Simulation summary

With MACE-MPA-0 (machine-learned potential), we obtain for the neutral platinum vacancy in PtSi2Zr in Pmn21, orthorhombic (32-atom cell, from the pure elements) a ΔE_f of 1.7 eV.
With optB86b-vdW, we obtain for the (100) surface of SnSi2Ge3 in I-4m2 (4.0 Å film, hydrogen-capped) an ionisation energy of 4.8 eV.
Calculations on neutral antisite selenium on the sulfur sublattice in ordered AlSe0.75S0.25 in P3m1, trigonal (32-atom cell, from the pure elements) with r2SCAN+rVV10 (remark: doubtful: it includes the strain energy of another functional's geometry) yield a ΔE_f of 0.4 eV.
With GGA-PBE, we obtain for ilmenite-type magnesium metagermanate an enthalpy of formation of -2.1 eV atom⁻¹. In experiments on MgGeO3 (phase not stated), the formation enthalpy is -1208.3 kJ/mol, or -2.5046 eV/atom (298 K).
With GGA-PBE, we obtain for the (11-20) surface of wurtzite CdS in P63mc (8.3 Å film) an ionisation energy of 6.2 eV. Experimentally, CdS (P63mc) has an ionisation energy of 7.21 eV.
With GGA-PBEsol, we obtain for Ge4Te3Se in R3m a volume per atom of 26 Å³ per atom.
With GGA-PBEsol, we obtain for the neutral zirconium vacancy (15-fold site) in OP2Zr6 in C2/m, monoclinic (27-atom cell) a maximum change in position of a host atom of 0.102 Å.
Calculations on a neutral B vacancy (site 1 of 4) in Ti3NbB4 in Pm (under -2.4% of biaxial strain in the (010) plane (on the ordered crystal's own axes), 32-atom cell, from the pure elements) with GGA-PBEsol (remark: doubtful: it includes the strain energy of another functional's geometry) yield a ΔE_f of 3.2 eV.
With r²SCAN, we obtain for the (10-10) surface plane of MoN2V in P-3m1, trigonal (4.8 Å film) (remark: doubtful: it includes the strain energy of another functional's geometry) a γ_surf of 2.2 J/m2.
With WC, we obtain for La3N3O4Si2 in Immm, orthorhombic a computed max. energy gap near E_F of 1.052 eV and a computed electronic gap between occupied and empty levels of 1.052 eV.
Calculations on the (100) surface plane of Mo2W in Fmmm, orthorhombic (7.8 Å film) with PET-OMAD-S (machine-learned potential) yield a γ_surf of 3.9 J/m2.
Calculations on the (100) surface plane of ordered Ba0.5Sr0.5F2 in Pmn21, orthorhombic (4.0 Å film) with HSE06@PBE yield a conduction band minimum below the vacuum level of 1.2 eV.
Calculations on monoclinic ClKO3 with GGA-PBEsol yield a volume per atom of 17 Å³ per atom. Measurements on it find a volume of 17.05 Å³/atom (diffraction).
Calculations on a substitutional antimony impurity at the tungsten site in tungsten mononitride in P63mc, hexagonal (1 in 18) with SevenNet-0 (machine-learned potential) yield a substitution energy of 1.2 eV.
With r2SCAN+D3(BJ), we obtain for the (010) surface plane of ordered NbAs1.5P0.5 in Cm, monoclinic (8.3 Å film) a γ_surf of 2.0 J/m2.
With GGA-PBEsol, we obtain for a substitutional lithium impurity at the copper site (site 3 of 3) in AuCuSn2 in P3m1, trigonal (1 in 9) an a of 4.226 Å, a c of 15.83 Å, an average distance from the dopant site to its 8 nearest neighbors of 2.707 Å and a ΔV_atom/V_atom of 0.299 %.